Simulation summary

PBEsol predicts that Ru3Ag (P4/mmm) has a lattice constant a of 2.687 Å, a lattice constant c of 7.849 Å, a density of 12.05 g/cm³ and a mean distance to the nearest neighbour of 2.643 Å.
PBEsol gives B2AsSb (R3m) (+3% biaxial strain in the (11-20) plane) a lattice constant a of 3.618 Å, a lattice constant c of 17.93 Å, a density of 5.457 g/cm³, a mean distance to the nearest neighbour of 2.149 Å, a shortest distance from B to its first shell of neighbours of 2.103 Å and a longest distance from B to its first shell of neighbours of 2.339 Å.
In experiments on CaO (Fm-3m), a = 4.8 Å (sodium chloride structure, 298 K) and the density is 3.4 g/cm³ (298 K). PBEsol predicts that B1 calcium oxide has a lattice constant a of 4.768 Å, a density of 3.436 g/cm³, a mean distance to the nearest neighbour of 2.384 Å and a mean distance from O to its 6 nearest neighbours of 2.384 Å.
In the lab, Al4C3 (D7_1, R-3m) at ambient pressure shows a = 3.32, c = 24.95 Å. In the lab, Al4C3 (hexagonal, R-3m) at ambient pressure shows a density of 2.95 g/cm³ (298 K). PBEsol gives rhombohedral Al4C3 (R-3m) (at 12 GPa) a lattice constant a of 3.269 Å, a lattice constant c of 24.43 Å, a density of 3.173 g/cm³, a mean distance to the nearest neighbour of 1.925 Å, a shortest distance from Al to its first shell of neighbours of 1.881 Å and a longest distance from Al to its first shell of neighbours of 2.122 Å.
PBEsol gives TaNbN (#129) a lattice constant a of 3.120 Å, a lattice constant c of 7.924 Å, a density of 12.40 g/cm³ and a mean distance to the nearest neighbour of 2.203 Å.
As measured, ZnSe (P63mc) has a = 3.996, c = 6.54 Å (hexagonal) and a density of 5.266 g/cm³ (wurtzite). PBEsol predicts that wurtzite zinc selenide has a lattice constant a of 3.975 Å, a lattice constant c of 6.532 Å, a density of 5.363 g/cm³, a mean distance to the nearest neighbour of 2.438 Å and a shortest distance from Zn to another atom of 2.438 Å.
Measurements on AlSb (F-43m) find a = 6.136 Å (zincblende, 298 K) and a density of 4.26 g/cm³ (cubic, 298 K). PBEsol predicts that AlSb (F-43m) has a lattice constant a of 6.156 Å, a density of 4.236 g/cm³, a mean distance to the nearest neighbour of 2.665 Å, a shortest distance from Sb to its first shell of neighbours of 2.665 Å and a longest distance from Sb to its first shell of neighbours of 2.665 Å.
PBEsol predicts that CuPt-ordered GaAlAs$_{2}$ (#160) has a lattice constant a of 4.008 Å, a lattice constant c of 19.63 Å, a density of 4.496 g/cm³ and a mean distance to the nearest neighbour of 2.454 Å.
Experimentally, unstrained Ta2Si (I4/mcm) has a density of 13.554 g/cm³ (X-ray). Experimentally, unstrained Ta2Si (tetragonal, I4/mcm) has a = 6.157 Å. PBEsol gives ditantalum silicide (#140) (biaxially strained by +1% in the (110) plane) a lattice constant a of 6.146 Å, a lattice constant c of 5.090 Å, a density of 13.48 g/cm³, a mean distance to the nearest neighbour of 2.601 Å, a shortest distance from Ta to its first shell of neighbours of 2.617 Å and a longest distance from Ta to its first shell of neighbours of 3.280 Å.
PBEsol gives MgZnO$_{2}$ (#123) (biaxially strained by +1.2% in the (001) plane) a lattice constant a of 3.038 Å, a lattice constant c of 4.194 Å, a density of 5.220 g/cm³, a mean distance to the nearest neighbour of 2.097 Å, a shortest distance from Mg to its first shell of neighbours of 2.097 Å and a longest distance from Mg to its first shell of neighbours of 2.148 Å.
PBEsol predicts that Al$_{2}$NP (#160) has a lattice constant a of 3.447 Å, a lattice constant c of 17.44 Å, a density of 2.747 g/cm³ and a mean distance to the nearest neighbour of 2.027 Å.
When unstrained SiS2 (I-42d) is measured, a = 5.42, c = 8.718 Å (diffraction). When unstrained SiS2 (orthorhombic, Ibam) is measured, the density is 2.02 g/cm³. PBEsol predicts that tetragonal silicon disulfide (#122) (biaxially strained by -1.5% in the (001) plane) has a lattice constant a of 5.417 Å, a lattice constant c of 8.751 Å, a density of 2.385 g/cm³, a mean distance to the nearest neighbour of 2.140 Å, a shortest distance from Si to its first shell of neighbours of 2.140 Å and a longest distance from Si to its first shell of neighbours of 2.140 Å.
Experimentally, unstrained ReB2 (hexagonal ReB2 type, P63/mmc) has a = 2.901, c = 7.482 Å (powder X-ray diffraction). Experimentally, unstrained ReB2 (hexagonal, P63/mmc) has a density of 12.68 g/cm³ (theoretical density from lattice). PBEsol gives hexagonal rhenium diboride (+0.5% strain applied along the [0001] axis) a lattice constant a of 2.890 Å, a lattice constant c of 7.487 Å, a density of 12.75 g/cm³, a mean distance to the nearest neighbour of 1.955 Å, a shortest distance from B to its first shell of neighbours of 1.817 Å and a longest distance from B to its first shell of neighbours of 1.817 Å.
Experimentally, Mo3Al (Pm-3n) has a = 4.95 Å (A15) and a density of 8.2 g/cm³. PBEsol gives A15 Mo3Al (Pm-3n) a lattice constant a of 4.920 Å, a density of 8.777 g/cm³, a mean distance to the nearest neighbour of 2.533 Å, a shortest distance from Mo to its first shell of neighbours of 2.460 Å and a longest distance from Mo to its first shell of neighbours of 3.013 Å.
As measured, CaTe (Fm-3m) has a = 6.356 Å (NaCl type, 298 K) and a density of 4.33 g/cm³ (B1). PBEsol predicts that rocksalt calcium telluride (#225) has a lattice constant a of 6.292 Å, a density of 4.471 g/cm³, a mean distance to the nearest neighbour of 3.146 Å and a mean distance from Ca to its 6 nearest neighbours of 3.146 Å.
Measurements on unstrained MoP (P-6m2) find a density of 7.34 g/cm³. Measurements on unstrained MoP (WC type, P-6m2) find a = 3.23, c = 3.2 Å. PBEsol predicts that WC-type molybdenum phosphide (+1.5% strain applied along the [1$\bar{1}$00] axis) has a lattice constant a of 3.240 Å, a lattice constant c of 3.162 Å, a density of 7.403 g/cm³, a mean distance to the nearest neighbour of 2.440 Å, a shortest distance from P to its first shell of neighbours of 2.440 Å and a longest distance from P to its first shell of neighbours of 2.448 Å.
PBEsol predicts that titanium orthosilicate (#119) (+2.4% strain applied along the [110] axis) has a lattice constant a of 3.625 Å, a lattice constant c of 9.266 Å, a density of 3.819 g/cm³, a mean distance to the nearest neighbour of 1.802 Å, a shortest distance from Ti to its first shell of neighbours of 1.900 Å and a longest distance from Ti to its first shell of neighbours of 2.013 Å.
PBEsol predicts that TiHfCN (#156) has a lattice constant a of 3.075 Å, a lattice constant c of 5.269 Å, a density of 9.712 g/cm³ and a mean distance to the nearest neighbour of 2.187 Å.
Measurements on In (distorted ccp, I4/mmm) find a density of 7.31 g/cm³. PBEsol gives fcc indium a lattice constant a of 4.680 Å, a density of 7.439 g/cm³, a mean distance to the nearest neighbour of 3.309 Å and a mean distance from In to its 12 nearest neighbours of 3.309 Å.
Experimentally, ZrCu2Al (Fm-3m) has a = 6.216 Å. r2SCAN predicts that Heusler ZrCu$_{2}$Al has a lattice constant a of 6.204 Å, a density of 6.825 g/cm³ and a mean distance to the nearest neighbour of 2.686 Å.
Experimentally, BaS (Fm-3m) has a = 6.363 Å (cubic) and a density of 4.25 g/cm³. PBEsol predicts that rock-salt BaS (Fm-3m) has a lattice constant a of 6.331 Å, a density of 4.434 g/cm³ and a mean distance to the nearest neighbour of 3.166 Å.
In the lab, VZn3 (Pm-3m) shows a = 3.848 Å (diffraction). PBEsol gives VZn$_{3}$ (#221) a lattice constant a of 3.765 Å, a density of 7.685 g/cm³, a mean distance to the nearest neighbour of 2.663 Å, a shortest distance from V to its first shell of neighbours of 2.663 Å and a longest distance from V to its first shell of neighbours of 2.663 Å.
Measurements on LiAl (δ, cubic, Fd-3m) at ambient pressure find a density of 1.725 g/cm³. Measurements on LiAl (δ, cubic, Fd-3m) at ambient pressure find a = 6.37 Å. PBEsol predicts that beta-lithium aluminide (P = 10 GPa) has a lattice constant a of 6.011 Å, a density of 2.074 g/cm³, a mean distance to the nearest neighbour of 2.603 Å, a shortest distance from Al to its first shell of neighbours of 2.603 Å, a longest distance from Al to its first shell of neighbours of 2.603 Å and a change in volume of -13.93 %.
In experiments on PbTiO3 (P4mm), a = 3.903, c = 4.154 Å (tetragonal perovskite, 293 K) and the density is 7.9 g/cm³ (single crystal). r2SCAN gives macedonite (lead titanate) a lattice constant a of 3.867 Å, a density of 7.713 g/cm³ and a mean distance to the nearest neighbour of 1.994 Å.